Computed values

compound & symmetry & system & functional & calculated bandgap energy [eV] & measured \\
\hline
Hf$_{2}$SnGeO$_{8}$ & Immm & under 10 GPa & r2SCAN & 2.94 & - \\
MgCd2O3 & P-3m1 & -2% biaxial strain in the (0001) plane & PBE & 0.57 & - \\
In$_{5}$GaN$_{6}$ & P3m1 & +1% [0001] uniaxial strain, lateral dimensions fixed & LDA & 0.00 & - \\
MnFe$_{2}$Ni$_{3}$ & C2/m & - & PBE & 0.00 & - \\
GaAl2N3 & P3m1 & +1% uniaxial strain along [0001] & PBE+D3 & 2.89 & GaAl2N3 (alloy, P63mc): band gap 4.87 eV (film, optical transmittance and reflectance) \\
CdSSe4 & Pmn21 & - & HSE06@PBE & 1.33 & - \\
AlGa3O6 & R3 & +2% biaxial strain in the (0001) plane & r2SCAN & 3.36 & Al0.5Ga1.5O3 (alloy, monoclinic beta, C2/m): band gap 5.15 eV (film, XPS energy loss onset) \\
spinel MgAl$_{2}$S$_{4}$ & - & - & HSE06 & 3.52 & MgAl2S4 (Pnma): band gap 4.14 eV (single crystal, 300 K, optical energy gap) \\
ZrNbTa$_{2}$Si$_{4}$ & Pmmm & - & PBE & 0.00 & - \\
Ta$_{2}$O$_{5}$ & Pmmn & -2.25% equibiaxial strain in (100), other strain components zero & PBE & 2.20 & unstrained Ta2O5 (Amm2): band gap 4.0 eV (powder, diffuse reflectance) \\
ZnSnO2 & P4mm & - & revPBE+D3 & 1.32 & - \\
W$_{2}$SnMoSe$_{4}$Te$_{4}$ & Cm & - & rev-vdW-DF2 & 0.00 & - \\
ZrWAg$_{2}$S$_{4}$ & P3m1 & under 1.5 GPa & HSE06 & 0.00 & - \\
beta-Si$_{3}$N$_{4}$ & P6$_{3}$/m & under 9 GPa & HSE06@PBE & 5.91 & Si3N4 (γ, spinel, Fd-3m) at ambient pressure: band gap 5.05 eV (direct) \\
Ni3Sb2PBr & C2 & +2.25% uniaxial strain along [100] & r2SCAN & 0.00 & - \\
Sr2RuNbO6 & I4/m & -1% uniaxial strain along [110] & PBE & 0.00 & - \\